Simulation summary

1. Ni3O5B(111) surface in Pbam: r2SCAN work function Φ 5.36 eV
2. chalcopyrite GaCuTe2: DD-RSH-CAM with spin-orbit coupling calculated DD-RSH-CAM Eg(min. direct) − Eg(fundamental) 0.00 eV
3. La4Ni3O8 in I4/mmm: r2SCAN+U net magnetization 0.00 μ_B/atom
4. FeSi3 in P2_1/m: r2SCAN bulk elastic modulus 155 GPa
5. AgRe2Ti3 in P4/mmm: r2SCAN+rVV10 calculated density 11.03 g/cc, energy relative to competing phases 17 meV atom⁻¹, cohesive energy (E_coh) 5.97 eV per atom, electronic density of states at the Fermi level N(EF) 0.77 per eV per atom
6. Ca4CrN4 in Pnma: r2SCAN bulk elastic modulus 69 GPa
7. ilmenite-type TiZnO3 in R-3, Ag at an interstitial site: the study of a defect (r2SCAN, against HSE06's band edges) E_f(defect) at EF = (EV + EC)/2 for the most favorable chemical potentials 3.96 eV, formation energy of the interstitial with the Fermi level at midgap, referenced to the pure element 3.96 eV
8. Al7SbSi16O42(O2)3 in P1: r2SCAN+rVV10 net magnetization 0.00 μ_B/atom
9. Mg2Na2O3 in P2_1/c: r2SCAN bulk elastic modulus 79 GPa
10. InCdAsS in R3m: r2SCAN with spin-orbit coupling valence-band-edge spin splitting calculated with r²SCAN 0.000 meV, linear spin-splitting coefficient at the valence band maximum (r2SCAN) 0.02 eV Å, Rashba character of the spin texture around the valence band maximum in r²SCAN 0.00 %, conduction-band-edge spin splitting calculated with r²SCAN 0.000 meV, r2SCAN k-linear spin-splitting coefficient at the CBM 0.17 eV Å
11. Ba3Al2N4 in Pnna, temperature: 300: Boltzmann equation in the hybrid HSE06 orientationally averaged κph at T = 300 K from the BTE with HSE06 force constants 2.91 W/(m·K), HSE06 Boltzmann-transport lattice thermal conductivity κl along the poorest-conducting direction at 300 K 1.59 W/(m·K), ratio of maximum to minimum directional lattice thermal conductivity at 300 K from the Boltzmann transport equation with HSE06 3.44, HSE06 mean relative line width of the phonon modes at 300 K from the Peierls-Boltzmann equation 2.06 %, off-diagonal share of the lattice thermal conductivity at 300 K in an HSE06 BTE calculation 16.32 %
12. Zn2HfGe(112) surface in P4/mmm: r2SCAN γ_surf 1.20 J/m^2
13. Al2SeS2(100) surface in Cc: r2SCAN (remark: perhaps lowered by a distortion) γ_surf 0.61 J/m^2
14. Al2CuYb(0001) surface in R-3m: r2SCAN adsorption energy of intact CH4 (r²SCAN) -0.21 eV
15. MgSr2BaSi2O8(01-11) surface in P-3m1, atoms: as cut: r2SCAN+rVV10 ionization potential (semilocal DFT) 2.19 eV, χ (semilocal DFT) -3.58 eV
16. CuPt4CoFe2(001) surface in P4mm: r2SCAN γ_surf 1.82 J/m^2
17. Mn2BaP2 in I4/mmm: r2SCAN calculated VBM–CBM gap 0.47 eV
18. HfPtZn in Pnma: r2SCAN modulus of elasticity in shear 26 GPa, tensile modulus 73 GPa
19. Zn2SnO4 in Pbam, (010) surface: r2SCAN+rVV10 χ (semilocal DFT) 4.66 eV, ionization potential (semilocal DFT) 6.66 eV; vs experimental value: Zn2SnO4 (Fd-3m): electron affinity = 4.33 eV, ionisation energy = 7.94 eV
20. Ga2AgAsSe2 in I-4m2: HSE06 with spin-orbit coupling HSE06 Rashba fraction of the CBM spin texture 0.00 %, uniaxial spin fraction at the CB edge (HSE06) 50 %, HSE06 overall share of conduction-band-edge spins along a single axis 50 %, valence-band-edge valley splitting calculated with HSE06 0.000 meV, offset of the smallest direct gap above the band gap from the HSE06 hybrid functional with spin-orbit interaction 0.00 eV
21. Co4FeTh in P-6m2: r2SCAN calculated density 10.03 g/cc, energy relative to competing phases 90 meV atom⁻¹, cohesive energy (E_coh) 4.97 eV per atom, electronic density of states at the Fermi level N(EF) 1.39 per eV per atom
22. CdPdLa in P-62m, neutral Pd monovacancy, palladium chemical potential at its upper limit: r2SCAN defect formation enthalpy ΔHf 1.60 eV
23. Y3Ni6Ga2 in Im-3m, (110) surface: the study of adsorption in HSE06 (starting from r2SCAN's structures) oxygen adsorption energy calculated with the HSE06 hybrid functional -2.76 eV, nitrogen adsorption energy calculated with the HSE06 hybrid functional -2.03 eV, HSE06 adsorption energy of N relative to that of O 0.734 eV
24. V4O9 in Pnma: r2SCAN+U calculated density 3.82 g/cc, energy relative to competing phases 9 meV atom⁻¹, electronic density of states at the Fermi level N(EF) 0.10 per eV per atom; vs experimental value: density = 3.77 g/cm³ (orthorhombic, X-ray density)
25. Pb3O4 in Pbam: a calculation of effective masses (r2SCAN on HSE06's structure, without spin-orbit coupling) energy separation to the next band at the valence band maximum 0.86 eV
26. Heusler SnCuRh2 in Fm-3m: r2SCAN+rVV10 ωp,a 5.18 eV, ħω_p,b 5.18 eV, plasma frequency for light polarized along c 5.18 eV, plasma frequency maximized over polarization directions 5.18 eV
27. tetragonal perovskite VPbO3: r2SCAN+U formation energy per atom -2.06 eV per atom
28. RhMn3Sc2Si4 in P-4m2: r2SCAN calculated density 5.21 g/cc, energy relative to competing phases 24 meV atom⁻¹, cohesive energy (E_coh) 4.87 eV per atom, electronic density of states at the Fermi level N(EF) 0.35 per eV per atom
29. LiAlTeSe in Cc: HSE06+D3 calculated lowest direct bandgap 3.17 eV, calculated E_gap with SO coupling 3.02 eV, calculated density 4.03 g/cc, energy relative to competing phases 8 meV atom⁻¹
30. Nb7Sr6O21 in R-3: r2SCAN calculated density 5.54 g/cc, energy relative to competing phases 4 meV atom⁻¹, cohesive energy (E_coh) 6.52 eV per atom, electronic density of states at the Fermi level N(EF) 0.22 per eV per atom
31. zircon (ZrSiO4): PBE0 average volume per atom 10.9 Å³/atom; vs experimental value: volume = 10.99 Å³/atom (diffraction)
32. ordered Mg0.4Cd0.2Zn0.4S in I-4m2, neutral Cd monovacancy: r2SCAN net moment change per monovacancy (ΔM_vac) 0.00 μB